When TiTa4Co5 (space group P4/mmm) is calculated with PET-OMat-S (machine-learned potential), the bulk modulus B0 is 193 GPa. When CoGa₂Al₆ (space group No. 189) is calculated with MACE-MPA-0 (machine-learned potential), the lowest optical phonon frequency at Γ (imaginary shown as negative) is 97.20 cm⁻¹. We ran r²SCAN on YbH₄N₂ (space group No. 141) and found that its average volume per atom is 9.2 A^3/atom. As measured, it has a volume of 10.04 Å³/atom (293 K, diffraction). When cubic Laves phase TaCo₂ is calculated with HSE, the magnetization M is 1.49 μB/atom. When Ag2AuAl (space group P4/mmm) is calculated with r²SCAN, the Debye temperature ΘD from the average sound velocity is 220.3 K. When Ba2Al7Sn (space group P-4m2) is calculated with r²SCAN, the electronic DOS in a window of about ±0.2 eV centered on the Fermi energy is 0.242 states/eV per atom. We ran GGA-PBEsol on BeCdHgSe₃ (space group No. 156) (-1% (0001) biaxial strain) and found that its strain energy Es is 1.402 meV per atom and its half-trace of the in-plane stress tensor (compression negative) is -0.841 GPa. When AgNi₂VS₄ (space group No. 111) (+1% (001) biaxial strain) is calculated with r²SCAN, the electronic DOS in a window of about ±0.2 eV centered on the Fermi energy is 0.522 states/eV per atom, the spin polarization near the Fermi level is -94.71 % and the highest spin moment of any atom is 0.722 μ_B. When HfTa (space group No. 221) is calculated with LDA (VWN), the electronic DOS in a window of about ±0.2 eV centered on the Fermi energy is 1.804 states/eV per atom and the Fermi-surface average of vF is 4.454 10⁵ m/s. We ran r²SCAN on HfNiGa₂ (space group No. 63) and found that its electronic DOS in a window of about ±0.2 eV centered on the Fermi energy is 0.422 states/eV per atom. We ran MS0 on MgZrPd (space group No. 189) and found that its electronic DOS in a window of about ±0.2 eV centered on the Fermi energy is 0.832 states/eV per atom. We ran GW (G0W0@r2SCAN) on guanajuatite (bismuth selenide) (-1.5% (001) biaxial strain) and found that its calculated min. direct gap is 1.512 eV. In experiments on unstrained Bi2Se3 (tetradymite, R-3m), the band gap is 0.27 eV (298 K). When beta-mercury sulfide (space group No. 216) (under uniaxial strain of -3.6% in the [111] direction, other dimensions fixed) is calculated with sX-LDA, the calculated band gap Eg is 0.22 eV. Experimentally, HgS (F-43m) has an optical gap of 0.54 eV (film, absorption edge from transmission and reflection). We ran MACE-MPA-0 (machine-learned potential) on calcium metaborate (space group No. 66) (remark: without LO-TO splitting) and found that its highest-frequency Γ mode without LO–TO splitting is 1118 cm⁻¹. When Cd4HfGeO8 (space group C2/m) is calculated with r²SCAN, the calculated min. direct gap is 1.342 eV. We ran PET-MAD-S 1.6 (machine-learned potential) on TiZnPt₁₀P₂ (space group No. 139) and found that its average volume per atom is 15.1 A^3/atom. We ran GGA-PBEsol on Rb₃ReO₄ (space group No. 44) ([001] axis strained uniaxially by +1.2%) and found that its average volume per atom is 21.9 A^3/atom. When Ta₂IrAl₃ (space group No. 194) (under an applied pressure of 8 GPa) is calculated with r2SCAN-L, the average volume per atom is 14.7 A^3/atom. When IrNi₅CuAg (space group No. 71) is calculated with SOGGA, the electronic DOS in a window of about ±0.2 eV centered on the Fermi energy is 1.506 states/eV per atom, the spin polarization near the Fermi level is -28.50 % and the highest spin moment of any atom is 0.244 μ_B. When MgHg2Zn3Se6 (space group Pmm2) (at 2 GPa) is calculated with DD-RSH-CAM, the calculated min. direct gap is 1.564 eV. We ran LDA on CaB₂F₈ (space group No. 164) (ε_biax = +1.6% in the (0001) plane, all other strains zero) (remark: doubtful: it relaxed to a cell whose proportions differ from the given one's by over 8%) and found that its calculated min. direct gap is 7.784 eV. We ran GGA-PBEsol on scheelite-type BaWO4 (space group I41/a) (+1% biaxial strain in the (100) plane) and found that its average volume per atom is 16.7 A^3/atom. We ran rSCAN on molybdenum triboride (space group No. 166) and found that its average volume per atom is 9.1 A^3/atom. We ran PET-OMAD-S+D3(BJ) (machine-learned potential) on S (space group C2221) and found that its average volume per atom is 21.4 A^3/atom. When S (Fddd) is measured, the volume is 25.78 Å³/atom (diffraction). We ran r2SCAN+rVV10 on C₁₀H₄F₂O₂S (space group No. 62) and found that its average electron effective mass is 2.47 m_e. We ran r²SCAN on Mo2FePt9 (space group P4/mmm) and found that its electronic DOS in a window of about ±0.4 eV centered on the Fermi energy is 0.930 states/eV per atom, its spin polarization near the Fermi level is 6.62 %, its Hill shear modulus is 90.60 GPa, its aggregate Young's modulus Y (VRH) is 243.5 GPa, its C11 is 345.9 GPa and its C12 is 233.9 GPa. We ran HSE03 on Co₂Ag₂Ni (space group No. 107) and found that its calculated band gap Eg is 0.00 eV. We ran PET-OMAD-S (machine-learned potential) on ScTi₃Bi₂P₂ (space group No. 187) (ordered P3m1 structure with 28% unlike-atom pairs) (remark: doubtful: a label or description may not fit the structure that was computed) and found that its ΔE relative to the P3m1 ordered structure (24% unlike pairs) is 0.251 meV per atom. We ran MACE-MPA-0 (machine-learned potential) on CaZnPH (space group No. 186) and found that its enthalpy of formation is -0.75 eV per atom. We ran PET-OMAD-S (machine-learned potential) on rubidium oxide (space group No. 62) and found that its Hill shear modulus is 8.86 GPa, its aggregate Young's modulus Y (VRH) is 23.07 GPa, its Poisson's ratio νH in the Hill approximation is 0.302, its longitudinal wave velocity of the polycrystalline aggregate is 2.660 km/s, its isotropic aggregate VS is 1.417 km/s and its Debye temperature ΘD from the average sound velocity is 164.7 K. We ran GLLB-SC on demicheleite-(Br) (bismuth sulfobromide) (space group No. 62) and found that its average electron effective mass is 0.49 m_e. We ran r2SCAN+D3(BJ) on 1T-niobium disulfide (space group No. 164) and found that its crystal density is 4.533 g/cm^3, its mean NN distance is 2.471 Å, its lattice constant a is 3.366 Å, its lattice parameter c is 5.864 Å and its shortest Nb nearest-neighbor distance is 2.471 Å. As measured, NbS2 (P-3m1) has a = 3.42, c = 5.938 Å (film, 293 K, synchrotron powder XRD). As measured, NbS2 (phase not stated) has a density of 4.4 g/cm³.